Calculated properties

La₂RhAgIn (P2₁/m, No. 11) | DFT-r2SCAN | quadrupole coupling size (In) 260 MHz | highest NQR line (In) 43.2 MHz
MgB12C2 (Imma) | DFT-r2SCAN | mean Bader basin volume (Mg) 5.2 Å³ | mean Bader basin volume (B) 6.6 Å³ | mean Bader basin volume (C) 12.1 Å³
cubic CsHgCl₃ (Pm3̄m, No. 221) | r2SCAN+rVV10 | field gradient Vzz (Cs) 0.00 ×10²¹ V/m² | field gradient Vzz (Hg) 0.00 ×10²¹ V/m² | field gradient Vzz (Cl) 16.7 ×10²¹ V/m² | field gradient's asymmetry (Cl) 0.00 | quadrupole coupling size (Cl) 32.9 MHz | highest NQR line (Cl) 16.5 MHz
NiPt₂Ge₄ (R3̄m, No. 166) | DFT-r2SCAN | elastic constant (C11) 185 GPa | elastic constant (C12) 125 GPa | elastic constant (C13) 95.7 GPa | elastic constant (C33) 269 GPa | elastic constant (C44) 41.0 GPa | elastic constant (C14) 5.6 GPa
RbKPbF₆ (P3̄1c, No. 163) | DFT-HSE06 | computed least direct gap 5.87 eV | computed band gap with spin-orbit coupling 5.87 eV | computed least direct gap with spin-orbit coupling 5.87 eV
Ca₄RhAg₂ (R3̄m, No. 166) | DFT-r2SCAN | absorption of a small sphere in water (400 to 700 nm) 46 μm²/μm³ | absorption of a small sphere in water (700 to 1350 nm) 6.3 μm²/μm³
ordered BaZn₂Sn₀.₅Si₁.₅ (P4̄m2, No. 115) | DFT-r2SCAN | states at the Fermi level per eV per atom of its element (Ba 5d) 0.096 | states at the Fermi level per eV per atom of its element (Zn 3d) 0.007 | states at the Fermi level per eV per atom of its element (Sn 5s) 0.041 | states at the Fermi level per eV per atom of its element (Sn 5p) 0.30 | states at the Fermi level per eV per atom of its element (Si 3p) 0.22
CsNa₂Bi (Pmmn, No. 59) | r2SCAN+rVV10 | field gradient Vzz (Cs) 3.55 ×10²¹ V/m² | field gradient's asymmetry (Cs) 0.65 | quadrupole coupling size (Cs) 0.294 MHz | highest NQR line (Cs) 0.060 MHz | field gradient Vzz (Na) 1.78 ×10²¹ V/m² | field gradient's asymmetry (Na) 0.15
K₂ErPuTe₄ (P2/m, No. 10) | r2SCAN+rVV10 shifted to the HSE06 gap (remark: 4f levels left out) | computed onset above band gap 0.21 eV | onset of direct absorption at 10 per μm 2.80 eV | direct absorption at 589 nm 0.94 per μm | efficiency of an ideal solar cell 0.5 μm thick by direct absorption 17.9 %
PtAu (R3̄m, No. 166) | DFT-r2SCAN | plasma frequency 6.92 eV | rms Fermi velocity 8.12 ×10⁵ m/s | resistivity times mean free path 8.52 ×10⁻¹⁶ Ω m² | lowest plasma frequency 6.02 eV | highest plasma frequency 7.34 eV | resistivity times mean free path along best axis 7.31 ×10⁻¹⁶ Ω m²
Tl₂HfSi₂O₇ (P2₁/m, No. 11) | DFT-r2SCAN | mean electron effective mass 0.93 m_e
Ni₂Pt₅Zn (Pbam, No. 55) | DFT-r2SCAN | sizes of spin moments (with spin-orbit coupling, Ni) 0.90 μB | sizes of spin moments (with spin-orbit coupling, Pt) 0.20 μB | net spin moment (with spin-orbit coupling) 2.65 μB per formula unit
cubic SrZrO₃ (Pm3̄m, No. 221) | DFT-r2SCAN | bulk modulus 167 GPa; vs experimental value: SrZrO3 (Pnma): bulk modulus 157 GPa (powder, quoted from McKnight et al. and Knight and Bull)
V₂AtCl₅ (Pm, No. 6) | r2SCAN+U+rVV10 | mean Bader charge (V) 1.68 e | mean Bader charge (At) -0.25 e | mean Bader charge (Cl) -0.62 e
CsMgZnCl5 (C2/c) | r2SCAN+rVV10 | energy above hull 46 meV/atom | cohesive energy 3.31 eV/atom | density 3.03 g/cm³
RbTl₂LaI₆ (R3, No. 146) | r2SCAN+rVV10 | electrons per atom (filled shells, La 4f) 0.2 | band centre from the valence band top (filled shells, La 4f) -1.03 eV | electrons per atom (filled shells, I 5p) 5.4 | band centre from the valence band top (filled shells, I 5p) -1.41 eV